Tl4ZrO4 (C2/m) was studied in r2SCAN+rVV10, where its volume equals 19.2 Å³ per atom. Experiment gives MgS (Fm-3m) a density of 2.68 g/cm³ (cubic, 298 K) and a cohesive energy of 4.04 eV per atom (with the zero-point energy taken out). Within r2SCAN, rocksalt MgS (Fm-3m, No. 225) is found to have a density of 2.66 g/cm³, an energy above competing phases of -842 meV/atom and a cohesive energy of 4.01 eV/atom. Within DD-r2SCANH, erbium gold antimonide (Er3Au3Sb4) (I-43d, No. 220) (remark: 4f levels left out) is found to have an excess of the least direct gap over the band gap by DD-r2SCANH of 0.15 eV. Within r2SCAN, Zr6Fe6Co16Al intermetallic (Fm-3m, No. 225) is found to have a largest atomic moment of 2.74 μB, a magnetisation of 1.01 T, a size of the spin polarisation at Fermi level of 24 % and a lead of parallel spins over the best other order of 58 meV per magnetic atom. Cs3Bi (Cmcm) was studied in PBE, where its volume equals 64.8 Å³ per atom. Experimentally, Li2O (Fm-3m) has a volume of 8.19 Å³/atom (diffraction) and a formation enthalpy of -142.4 kcal/mol (fluorite type, 298 K). Li2O (Fm-3m) (compare: elements) was studied in RPBE, where its volume in RPBE equals 8.63 Å³ per atom and its formation energy in RPBE equals -1.712 eV per atom. cobalt indium telluride (Co2InTe3) (I-4m2, No. 119) was studied in r2SCAN, where its volume equals 29.1 Å³ per atom. Within r2SCAN, Cs2SbCl6 (P-3m1) is found to have an energy of formation of -1.60 eV per atom.